Computed values

r2SCAN+D3(BJ) run on cubic BAs(110) slab [No. 216], 8.5 Å film finished: theoretical E_gap = 0.71 eV [observed: BAs (cubic, F-43m): band gap 2.1 eV (single crystal, (110) face, approximate, interior of cleaved surface, p-type, possible tip-induced band bending, scanning tunnelling spectroscopy)]
HSE06@PBE run on AlGa2Sb3(11-20) slab [No. 156], 8.8 Å film finished: theoretical E_gap = 1.22 eV
PW91 run on diamond cubic Si [Fd-3m], (001) surface, 21.7 Å film, hydrogen-capped finished: theoretical E_gap = 0.81 eV [observed: bulk Si (diamond structure, Fd-3m): band gap 1.1 eV (0 K)]
DFT (PBE) run on Ti2LaNaO6 [No. 65] finished: theoretical E_gap = 1.62 eV
r2SCAN+rVV10 run on 2H-WS2, isolated sheet, 1 layer finished: theoretical E_gap = 2.01 eV [observed: WS2 (2H monolayer, P63/mmc): optical gap 2.02 eV (monolayer, film, 80 K, photoluminescence)]
HSEsol run on 2H-SiC [P63mc], (10-10) surface, 13.4 Å film, hydrogen-capped finished: theoretical E_gap = 3.51 eV [observed: bulk SiC (2H, P63mc): band gap 3.2 eV]
DFT (PBEsol) run on ZnNaP [No. 129] finished: theoretical E_gap = 0.86 eV
HSE06 hybrid DFT run on ordered In0.4Ga0.6As(010) slab [No. 8], 4.1 Å film finished: theoretical E_gap = 2.26 eV [observed: In0.4Ga0.6As (alloy, F-43m): band gap 0.9 eV (polycrystal, direct, n-type, extrapolated to 0 K, optical absorption)]
HSE06@PBE run on WSSe [P-3m1], sheet, 1 layer finished: theoretical E_gap = 2.28 eV [observed: WSSe (P3m1): optical gap 1.84 eV (film, 1 layer, photoluminescence band centre)]
DFT (PBE) run on Sn4S5Te3 [Cm] finished: theoretical E_gap = 0.00 eV
DFT-LDA run on Zr3Si3N8 [No. 166] finished: theoretical E_gap = 0.00 eV
DFT (PBEsol) run on TaNb2C3 [Immm], (001) surface, 14.3 Å film finished: theoretical E_gap = 0.00 eV
DFT (PBEsol) run on ThSiO4 [I41/amd], (110) surface, 5.0 Å film finished: theoretical E_gap = 3.88 eV
DFT (PBEsol) run on Zr2PdZn [P4/mmm], (110) surface, 4.8 Å film finished: theoretical E_gap = 0.00 eV
DFT (PBE) run on SnGe2Te3 [Cm], (010) surface, 8.6 Å film finished: theoretical E_gap = 0.64 eV
r2SCAN meta-GGA run on Rh3Al [P63/mmc], (0001) surface, 4.3 Å film finished: theoretical E_gap = 0.00 eV
DFT (PBE) run on rock-salt YN(001) slab [No. 225], 7.4 Å film finished: theoretical E_gap = 0.35 eV [observed: bulk YN (Fm-3m): band gap 1.5 eV]
r2SCAN meta-GGA run on Nb, (110)-oriented film, about 12 Å thick finished: theoretical E_gap = 0.00 eV
DFT (PBE) run on Sn3CGe2 [P3m1], (11-20) surface, 8.1 Å film (remark: doubtful: the gap is so narrow that the bands may be crossed or inverted) finished: theoretical E_gap = 0.10 eV
r2SCAN meta-GGA run on beta-cristobalite SiO2 [No. 122] finished: theoretical E_gap = 6.53 eV [observed: SiO2 (hexagonal, P3121): band gap 8.9 eV (direct)]
DFT (PBEsol) run on InY2AlN4 [P3m1], (11-20) surface, 7.2 Å film finished: theoretical E_gap = 1.23 eV
vdW-DF2 run on r-BN finished: theoretical E_gap = 4.23 eV [observed: optical gap 5.95 eV (3-layer polytype, 8 K, micro-photoluminescence)]
r2SCAN meta-GGA run on MgCoO2 [Pmn21] (remark: not the ground state) finished: theoretical E_gap = 0.94 eV
DFT (PBEsol) run on Al(001) slab, 16.1 Å film finished: theoretical E_gap = 0.00 eV [observed: bulk Al (Fm-3m): band gap 0 eV (a metal, no gap)]
HSE06@PBE run on β-Si3N4(0001) slab, 4.4 Å film finished: theoretical E_gap = 2.61 eV [observed: bulk Si3N4 (amorphous): band gap 4.8 eV (photoelectron spectroscopy)]
rev-vdW-DF2 run on chalcopyrite MgSiN2(110) slab, 6.5 Å film finished: theoretical E_gap = 2.29 eV [observed: bulk MgSiN2 (wurtzite-type superstructure, orthorhombic, Pna21): band gap 5.6 eV (powder, X-ray absorption and emission spectroscopy)]
DFT (PBEsol) run on tetragonal FeTe [No. 129], isolated sheet, 1 layer finished: theoretical E_gap = 0.00 eV
DFT-LDA run on MgZnSe2 [P63mc], (10-10) surface, 3.6 Å film finished: theoretical E_gap = 2.68 eV
PBE0@PBE run on HfSi2GeO8 [P-1] finished: theoretical E_gap = 5.47 eV
optB88-vdW run on WMoSi4 [P4/mmm], (110) surface, 9.0 Å film finished: theoretical E_gap = 0.00 eV
HSE06@PBE run on In2TeS, sheet finished: theoretical E_gap = 2.52 eV
r2SCAN0 run on spinel Ge3N4 finished: theoretical E_gap = 4.44 eV